First-principles data

Within r2SCAN, AlCu6Si (Pmm2) is found to have a mean atomic volume of 11.9 Å3/atom.
BaSe2 (C2/c) was studied in PBEsol, with HSE06's band energies (remark: not converged), where its τm (electrons) equals 6 fs, its weighted electron mobility μ(m*_DOS/me)^(3/2) equals 22 cm²/(V s) and its ambipolar carrier mobility equals 7.0 cm²/(V s).
Ga2Te5 (Cmc2_1) was studied in r2SCAN+rVV10, where its mean atomic volume equals 32.4 Å3/atom.
β-V2O5 was studied in HSE06, where its calculated Eg^dir equals 3.21 eV. As measured, V2O5 (Pmmn) has a smallest direct gap of 2.3 eV (powder, diffuse reflectance).